Computed values

Ba4O5Pb (I4/mmm)
functional: DFT (PBE)
calculated min. direct gap: 1.235 eV

GaO6SbSr2 (Fm-3m), +1% biaxial strain in the (110) plane
functional: HSE06@PBE
calculated min. direct gap: 2.609 eV

Al5GaN6 (R3), on the lattice of InAl5N6
functional: hybrid DFT (HSE06)
calculated min. direct gap: 4.619 eV

ordered SnS1.75Se0.25 (Cm), +1% uniaxial strain along [001]
functional: DFT (LDA)
calculated min. direct gap: 1.023 eV

chalcopyrite silver gallium telluride
functional: HSE06@PBE
calculated min. direct gap: 1.078 eV
expt.: band gap = 1.32 eV (chalcopyrite, 298 K, direct)

AlCa2O6Ta (P4/mmm)
functional: HSE06@PBE
calculated min. direct gap: 4.182 eV

AgNaS (I4/mmm)
functional: LAK
calculated min. direct gap: 2.878 eV

TlGaTe2 (I4/mcm), -4.5% uniaxial strain along [001]
functional: GW (G0W0 from PBEsol)
calculated min. direct gap: 0.705 eV

Bi2SSeTe, freestanding sheet, -1.5% biaxial strain in its plane
functional: HSE03
calculated min. direct gap: 1.775 eV

AlGaInN3 (P3m1), +0.75% biaxial strain in the (11-20) plane
functional: HSE06@PBE
calculated min. direct gap: 2.646 eV

LaNaO6Sn2 (I-42m)
functional: HSE06@PBE
calculated min. direct gap: 3.251 eV

MgCdTe2 (P3m1)
functional: DFT (r2SCAN)
calculated min. direct gap: 1.853 eV

ordered Al0.5Ga0.5N (P3m1)
functional: PBE+SOC
calculated min. direct gap: 2.795 eV

ordered W0.5Mo0.5O2 (P-6m2), +1% uniaxial strain along [1-100]
functional: DFT (LDA)
calculated min. direct gap: 1.178 eV

zirconium orthosilicate (P2/c), at 1.5 GPa
functional: PBE0@PBE
calculated min. direct gap: 6.600 eV

Pb8S2Se3Te3 (Pmm2)
functional: HSE06@PBE
calculated min. direct gap: 0.841 eV

Al2GaP3 (Cc), +3.6% biaxial strain in the (010) plane, other dimensions held
functional: HSE06@PBE
calculated min. direct gap: 2.559 eV

ordered Mo0.25W0.75S2 (Imm2)
functional: r2SCAN+rVV10
calculated min. direct gap: 1.727 eV
expt.: Mo0.25W0.75S2 (alloy, P63/mmc): optical gap = 1.9 eV (1 layer, reflectance contrast at room temperature)

ordered Cd0.5Zn0.5O (Pmc21), +2.25% biaxial strain in the (010) plane, other dimensions held
functional: PBE+D3(BJ)
calculated min. direct gap: 0.181 eV

BClN2Ti (I-4m2), on the lattice of BZrN2Cl
functional: DFT (PBEsol)
calculated min. direct gap: 1.106 eV

CaO2Zn (P3m1), at 0.5 GPa
functional: HSE06@PBE
calculated min. direct gap: 3.175 eV

HfSn3O8 (C2/m)
functional: r2SCANh
calculated min. direct gap: 3.278 eV

sinoite (disilicon dinitride oxide), +2.4% biaxial strain in the (010) plane, other dimensions held
functional: DFT (PBE)
calculated min. direct gap: 4.568 eV

AlInGa2O6 (P-3m1), +0.75% biaxial strain in the (10-10) plane
functional: HSE06@PBE
calculated min. direct gap: 3.508 eV

BiO6Sr2Ta (Pmm2)
functional: PBE0
calculated min. direct gap: 3.884 eV

LaO8TaTi2 (I-4m2)
functional: rSCAN
calculated min. direct gap: 3.021 eV

Sr3Zr2SnO9 (P4/mmm), at 3 GPa
functional: HSE06@PBE
calculated min. direct gap: 5.172 eV

rutile (titania), +2.4% biaxial strain in the (110) plane
functional: DFT (r2SCAN)
calculated min. direct gap: 2.248 eV
expt.: unstrained TiO2 (rutile, P42/mnm): smallest direct gap = 3.2 eV

ordered Ga0.75Al0.25N (R-3m), +1.5% biaxial strain in the (0001) plane, other dimensions held
functional: PBE+D4
calculated min. direct gap: 1.114 eV
expt.: Ga0.75Al0.25N (alloy, P63mc): band gap = 3.95 eV (film, 106 nm, 300 K, spectroscopic ellipsometry)

rutile-type zirconium dioxide, +1.2% biaxial strain in the (001) plane
functional: DFT (PBE)
calculated min. direct gap: 3.405 eV
expt.: unstrained ZrO2 (monoclinic, P21/c): smallest direct gap = 5.3 eV (electron energy loss spectroscopy)

indium monoselenide, freestanding sheet
functional: DFT (r2SCAN)
calculated min. direct gap: 1.847 eV

TlGeI3 (R3m)
functional: DFT (LDA)
calculated min. direct gap: 0.959 eV